Li4CoF7 (F-43m) / PET-OMat-S (machine-learned potential) (remark: doubtful: the cell is unstable against strain in DFT) / bulk modulus 50 GPa
rock-salt ZrC (Fm-3m) / DFT-PBE / bulk modulus 223 GPa [expt.: bulk modulus 214.2 GPa (NaCl type (B1), 298 K, porous sample, density 6.118 g/cm3)]
aluminum antimonide (AlSb) (Cmcm) / DFT-PBEsol / bulk modulus 56 GPa [expt.: AlSb (F-43m): bulk modulus 59.2 GPa]
scandium mononitride (ScN) (P63/mmc), input structure in space group P63/mmc / DFT-PBE / bulk modulus 188 GPa [expt.: ScN (Fm-3m): bulk modulus 221 GPa (powder, synchrotron XRD in a diamond anvil cell to 53.9 GPa)]